## (010)-oriented Sc6As2S surface (space group C2/m), film 3.7 angstroms in thickness
PBEsol results
workfunction: 2.85 eV

## Hf2TaMoSi2 (space group Pmn21)
r2SCAN results
cell parameter a: 3.526 Å
b lattice parameter: 6.943 Å
c-axis lattice parameter: 8.307 Å

## WRuCu2Al6 (space group Amm2)
PBEsol results
remark: without LO-TO splitting
highest Γ-point phonon frequency: 381 cm-1

## (11-20)-oriented MgHg3Te4 surface (space group R3m), film 11.5 angstroms in thickness
PBEsol+D3(BJ) results
conduction band minimum below the vacuum level: 4.04 eV

## Pd2AgSe4 (space group I41/amd), copper on the silver site, site fraction 1/4
HSE06 results
density of states N(E) averaged over approximately EF ± 0.4 eV: 0.409 states/eV per atom

## BaAg4Zn (space group P-6m2)
HSE06 results
cell volume per atom: 22.9 A^3/atom

## Cu2GaAlTe4 (space group I-4), indium on the gallium site, site fraction 1/4
HSE06 results
calculated widest band gap in the vicinity of the Fermi level: 1.512 eV
calculated ε(lowest unoccupied) − ε(highest occupied): 1.512 eV
expt.: Cu2GaAlTe4 (alloy, I-42d): band gap = 1.45 eV (nanostructure)

## CdO (space group Pmmn), neutral oxygen-site vacancy (site 1 of 2), periodic cell with 24 atoms
evGW@r2SCAN results
remark: doubtful: the k-mesh, or the interpolation on it, may be too coarse
calculated widest band gap in the vicinity of the Fermi level: 1.126 eV
calculated ε(lowest unoccupied) − ε(highest occupied): 1.126 eV
expt.: undoped CdO (Fm-3m): optical gap = 2.3 eV (direct)

## alpha-NiMoO4, indium on the nickel site (site 2 of 2), site fraction 1/4
HSE06 results
remark: doubtful: it includes the strain energy of another functional's geometry
substitution energy E_sub: 1.54 eV

## (100)-oriented RbCuFCl2 surface (space group I4/mcm), film 14.6 angstroms in thickness
LDA results
remark: doubtful: the k-mesh, or the interpolation on it, may be too coarse
density of states N(E) averaged over approximately EF ± 0.2 eV: 0.213 states/eV per atom

## Er2O2Se (space group P-3m1)
MS-PBEl results
cell volume per atom: 17.2 A^3/atom
expt.: volume = 16.79 Å³/atom (diffraction)

## 2H-TaS2, arsenic on the tantalum site, site fraction 1/8
vdW-DF3-opt1 results
remark: doubtful: it includes the strain energy of another functional's geometry
substitution energy E_sub: 4.39 eV

## L12 Fe3Ga, platinum on the iron site, Pt doping level: 16.7%
HSE06 results
density of states N(E) averaged over approximately EF ± 0.4 eV: 0.352 states/eV per atom
DOS spin polarization near EF: -32.78 %
cell spin magnetic moment: 14.61 μ_B
highest spin magnetic moment among all atomic sites: 3.158 μ_B

## Rh3Sn (space group Pm-3m)
r2SCAN results
cell parameter a: 3.924 Å

## stannite-type Cu2CdGeTe4, rhenium on the cadmium site, site fraction 1/4
PET-OMat-S (machine-learned potential) results
substitution energy E_sub: 2.94 eV

## Nb3MoWAl (space group Cm)
r2SCAN results
calculated density: 9.579 g cm⁻³
mean nearest-neighbour distance: 2.740 Å
cell parameter a: 9.931 Å
b lattice parameter: 3.264 Å
c-axis lattice parameter: 6.583 Å
cell angle beta (conventional cell): 108.0 degrees

## Pb4SSe3 (space group Pmm2), neutral sulfur interstitial, 32-atom supercell, referenced to the pure elements
r2SCAN+rVV10 results
defect formation enthalpy ΔHf: 1.24 eV

## Sr3AsSb (space group Pmmn)
r2SCAN results
harmonic average of the effective mass of holes over crystal directions: 0.927 m0

## (311)-oriented L12 VPt3 surface, film 3.5 angstroms in thickness
r2SCAN results
remark: doubtful
specific surface energy: 2.22 J m⁻²

## 1T-ZrTe2 (space group P-3m1)
vdW-DF3-opt1 results
density of states N(E) averaged over approximately EF ± 0.4 eV: 0.343 states/eV per atom

## Hf8C3N4 (space group C2/m), Ge substituting for C (site 1 of 2), 1 in 6
r2SCAN results
cell parameter a: 9.246 Å
b lattice parameter: 9.269 Å
c-axis lattice parameter: 6.521 Å
average distance from the dopant site to its 6 nearest neighbors: 2.460 Å
change in average atomic volume: 4.027 %

## Cs2NaNbOF5 (space group I4mm)
WC results
density of states N(E) averaged over approximately EF ± 0.4 eV: 0.293 states/eV per atom

## Ti3Rh2In3 (space group P-62m), neutral rhodium-on-titanium antisite, 24-atom supercell, referenced to the pure elements
PBEsol results
defect formation enthalpy ΔHf: 0.98 eV

## (101)-oriented Co5Ga4Al surface (space group P4/mmm), film 11.1 angstroms in thickness
r2SCAN results
remark: doubtful
mean nearest-neighbour distance: 2.436 Å
slab thickness between the outermost nuclei: 10.61 Å
minimum interatomic distance: 2.379 Å